Calculated properties

* cubic SrFeO3: DFT-r2SCAN magnetic moment per atom 0.78 Bohr magnetons per atom; vs experimental value: saturation moment per atom = 0.7 μB (in a saturating field, 4 K, pulsed-field magnetization along [111])
* Ba3TaNbO8 (space group R3m, No. 160): r²SCAN+D3(BJ)-ATM electron band mass 0.45 m_0
* SnGeSi4 (space group I-4m2, No. 119): MS2 atomic volume 22.5 Å3/atom
* delafossite AgInO2, uniaxial strain ε = -2.4% along [1-100]: GW (G0W0@r²SCAN) calculated direct band gap 2.474 eV; vs experimental value: unstrained AgInO2 (3-layer polytype, R-3m): smallest direct gap = 3.0 eV (powder, diffuse reflectance)
* CsRb2Br3 (space group P-3m1), on the lattice of CsRb2Cl3: DFT (LDA) lowest q = 0 optical phonon frequency ν_opt (minus sign if imaginary) 64.04 cm^-1
* NiCo2GeSi2 (space group P4mm), on the lattice of RuCo2GeSi2: DFT-PBEsol electronic DOS in a window of about ±0.2 eV centered on the Fermi energy 0.667 states/eV per atom, spin polarization P close to the Fermi level -19.99 %, maximum site-projected spin moment 0.251 μ_B
* TiIr (space group Cmmm, No. 65): vdW-DF-C09 atomic volume 14.6 Å3/atom; vs experimental value: TiIr (P4/mmm): volume = 14.74 Å³/atom (diffraction)
* LiTaIrAl (space group F-43m, No. 216): DFT-PBEsol static k value 33.1